Task: estimate the r²SCAN result for chromium phosphorus tetrasulfide (C2/m, No. 12) (under biaxial strain of -0.75% in the (001) plane).
Answer: maximum local spin moment 2.752 μ_B
Experimentally, unstrained CrPS4 (C2/m) has an ordered moment of 2.8 μB (for Cr, 3 K, neutron powder diffraction).